DFT results

| Crystal | Symmetry | Case | measured | Functional | Remark | Result |
|---|---|---|---|---|---|---|
| Ba8Bi4OH2 | I4/mmm | - | - | HSE03 | - | calculated band gap Eg 0.87 eV |
| GdGa₃B₃ | R3m | - | - | r²SCAN | doubtful | electronic density of states near the Fermi level (within about 0.2 eV) 0.343 states/eV per atom; spin polarization P close to the Fermi level -18.67 % |
| TiSn₂S₃Se₃ | - | isolated sheet, uniaxial strain εxx = -0.5%, x ∥ shortest lattice vector | - | HSE06 | doubtful | EA 5.74 eV |
| cadmium hafnate | C2/m | - | - | HSE06@PBE | - | calculated Eg^dir 4.166 eV |
| CdI2-type magnesium chloride | - | - | volume 22.68 Å³/atom (diffraction) | PBEsol+D3(BJ) | - | mean atomic volume 20.7 Å³/atom |
| Zr₄SSe₆Te | P3m1 | +1% equibiaxial strain in (0001) | - | LDA | - | calculated band gap Eg 0.00 eV |
| MgTe₃ | P4̄2₁m | - | - | r²SCAN | - | effective mass of electrons 0.19 m0 |
| Cd₂MnZnS₄ | Cm | - | - | HSEsol | - | calculated band gap Eg 1.99 eV |
| AlMo3 | R-3m | - | AlMo3 (Pm-3n): band gap 0 eV (a metal, no gap) | BLYP | - | calculated band gap Eg 0.00 eV |
| GaB₂Al₃Sb₆ | P31m | - | - | PET-OMat-S (machine-learned potential) | - | E_f 0.14 eV per atom |
| SnPbO₂ | P4mm | -1.5% equibiaxial strain in (001) | - | HSE06 | - | calculated Eg^dir 2.441 eV |
| GaB₃N₂P₂ | P3m1 | - | - | LDA | doubtful: it includes the strain energy of another functional's geometry | E_f 0.00 eV per atom |
| AgCu₂AuSn₂ | I4mm | +1% equibiaxial strain in (100) | - | PET-MAD-S 1.6 (machine-learned potential) | - | mean atomic volume 18.4 Å³/atom |
| delta-Ni₅Ga₃ | - | - | volume 11.92 Å³/atom (diffraction) | TPSS | - | mean atomic volume 11.5 Å³/atom |
| Ga3AlO6 | Cm | -1.5% uniaxial strain along [001] | - | PBEsol | doubtful | mh* (harmonic average over directions) 4.164 m0 |
| GaBN2 | P-62m | at 0.5 GPa | - | GLLB-SC | doubtful | mh* (harmonic average over directions) 1.329 m0 |